Simulation summary

Q: What does r2SCAN give for InAl (#63)?
A: The average volume per atom is 21.2 Å³/atom.

Task: estimate the r2SCAN+SOC result for L21 TaCo2Al (biaxial ε∥ = -0.75%, (001) plane).
Answer: average DOS within approximately ±0.2 eV of the Fermi level 0.210 states/eV per atom, largest local magnetic moment (spin contribution) 1.155 μ_B and max. abs. orbital moment on a single atom 0.046 μ_B
Experiment gives unstrained TaCo2Al (Fm-3m) an ordered moment of 0.75 μB (for Co).

Q: What does r2SCAN give for NaYOsH6 (#216)?
A: The calculated band-gap energy is 3.22 eV.

Q: What does PBEsol give for Rb2Ag2HfS4 (#21)?
A: The polycrystalline transverse sound velocity is 1.641 km/s and the elastic-constant Debye temperature TD is 183.1 K.